DFT results

Within DFT-LDA, B20 RuSi is found to have a volume of 13 A^3/atom.
rhombohedral titanium indium oxide (TiIn$_{3}$O$_{6}$) (#146) (ε_[11$\bar{2}$0] = +3.6%, uniaxial) was studied in DFT (PBEsol), where its volume equals 12 A^3/atom.
rock-salt KF (ε_[111] = +0.5%, uniaxial) was studied in CHGNet 0.3.0 (machine-learned potential), where its volume equals 21 A^3/atom. Experiment gives unstrained KF (Fm-3m) a volume of 19.11 Å³/atom (diffraction).
InBNP (P3m1) (-1.6% biaxial strain in the (0001) plane) was studied in DFT (PBEsol), where its volume equals 13 A^3/atom.
Within MACE-MPA-0 (machine-learned potential), rhombohedral B6 P1 (#166) (pressurized to 3 GPa) is found to have a volume of 9 A^3/atom.
Within PET-OMAD-S (machine-learned potential), hexagonal indium aluminum sulfide (InAlS$_{3}$) (#194) is found to have a volume of 20 A^3/atom.
Within DFT (PBE), trigonal Ge1 Si1 (#156) (pressurized to 1 GPa) is found to have a volume of 22 A^3/atom.
Within DFT (PBEsol), cubic CrN (remark: not the ground state) is found to have a volume of 8 A^3/atom. Experiment gives CrN (Fm-3m) a volume of 8.92 Å³/atom (diffraction).
Within PBEsol+D3, trigonal indium gallium telluride (In$_{3}$GaTe$_{4}$) (#156) is found to have a volume of 33 A^3/atom.
trigonal tantalum niobium phosphide (Ta$_{2}$NbP$_{3}$) (#156) was studied in r2SCAN meta-GGA, where its volume equals 20 A^3/atom.
SrC$_{2}$-I was studied in r2SCAN meta-GGA, where its volume equals 19 A^3/atom. In the lab, it shows a volume of 19.09 Å³/atom (diffraction).
Within WC, cubic SrZrO3 (Pm-3m) is found to have a volume of 14 A^3/atom. Experimentally, SrZrO3 (Pnma) has a volume of 13.79 Å³/atom (diffraction).